tetragonal Fe4Pt5 (I4/mmm) | HSE06 | magnetic moment per atom: 1.8 μB/atom
tetragonal FeCu3 (P4/mmm) | r2SCAN | magnetic moment per atom: 0.0 μB/atom
tetragonal VGeO4 (I-4) | r2SCAN | magnetic moment per atom: 0.2 μB/atom
MnS2 (R-3m) | LDA | magnetic moment per atom: 0.9 μB/atom
tetragonal Cr2Ni5Pt (I4/mmm) | v2-sregTM (remark: doubtful) | magnetic moment per atom: 0.6 μB/atom
cubic NbNi3 (Pm-3m) | r2SCAN+SOC | magnetic moment per atom: 0.2 μB/atom
tetragonal Cs2MoF5 (P4/mmm), -1.5% biaxial strain in the (001) plane | HSE06 (remark: not the ground state) | magnetic moment per atom: 0.4 μB/atom
CuAu-type NiPt | r2SCAN+SOC | magnetic moment per atom: 0.6 μB/atom; vs observed: NiPt (disordered, Fm-3m): saturation moment per atom 0.25 μB (disordered, vibrating sample magnetometer)
Fe2PdPt (I-4m2) | LDA | magnetic moment per atom: 1.6 μB/atom
L12 FePt3 (Pm-3m), -1.5% uniaxial strain along [110] | PBEsol (remark: not the ground state) | magnetic moment per atom: 1.1 μB/atom; vs observed: unstrained FePt3 (disordered, Fm-3m): saturation moment per atom 1 μB (disordered by plastic deformation, 24.9 at.% Fe)
orthorhombic copper metasilicate (Pmma), +0.5% biaxial strain in the (001) plane | vdW-DF-C09 (remark: not the ground state) | magnetic moment per atom: 0.2 μB/atom
trigonal NbTi3CN3 (P3m1) | r2SCAN (remark: doubtful: two programs disagree under PBEsol) | magnetic moment per atom: 0.3 μB/atom
Heusler NbCo2Al (Fm-3m), +1.6% biaxial strain in the (001) plane | HSE06 | magnetic moment per atom: 0.5 μB/atom; vs observed: unstrained NbCo2Al (Fm-3m): saturation moment per atom 0.3375 μB
Zr3NiIn2 (P-3m1) | PBEsol | magnetic moment per atom: 0.0 μB/atom
cubic Ba2IrZnO6 (Fm-3m) | LDA (remark: not the ground state) | magnetic moment per atom: 0.2 μB/atom
rhombohedral GdGa3O6 (R3) | PBEsol+SOC | magnetic moment per atom: 0.7 μB/atom
CrFe2Ir9 (P-3m1) | PBEsol+SOC | magnetic moment per atom: 0.6 μB/atom
orthorhombic MnIr2 (Cmmm), +2.4% uniaxial strain along [010] | r2SCAN+rVV10 | magnetic moment per atom: 0.9 μB/atom
D03 Fe3Ga (Fm-3m), at 6 GPa | HISS | magnetic moment per atom: 2.2 μB/atom
monoclinic Cd5NiO6 (C2/m) | HSE06 | magnetic moment per atom: 0.2 μB/atom
rhombohedral Er2BiTe (R-3m), at 1.5 GPa | PBEsol | magnetic moment per atom: 1.3 μB/atom
BaCuAgVS4 (C2) | WC | magnetic moment per atom: 0.1 μB/atom
monoclinic RbFeSe2 (C2/c), +1.6% biaxial strain in the (010) plane, other dimensions held | r2SCAN+rVV10 | magnetic moment per atom: 0.0 μB/atom
cubic MnAu2Ga (Fm-3m), +1.2% uniaxial strain along [110] | PBEsol | magnetic moment per atom: 1.0 μB/atom
trigonal InMnGaF6 (P312), +1.5% biaxial strain in the (0001) plane | PBEsol+U | magnetic moment per atom: 0.6 μB/atom
VN2F4 (P-1) | LDA | magnetic moment per atom: 0.1 μB/atom
triclinic MnSc2S2Se2 (P1) | r2SCAN | magnetic moment per atom: 0.7 μB/atom
MnPd2PtO6 (Cmmm) | LDA | magnetic moment per atom: 0.4 μB/atom
hexagonal MnAgGa (P63/mmc) | PBEsol | magnetic moment per atom: 1.1 μB/atom
orthorhombic Ca2CoO3 (Immm) | BEEF-vdW | magnetic moment per atom: 0.2 μB/atom
cubic Sc6TaVO2 (Fm-3m) | LDA | magnetic moment per atom: 0.2 μB/atom
half-Heusler DyPdBi | HSEsol (remark: not the ground state) | magnetic moment per atom: 1.7 μB/atom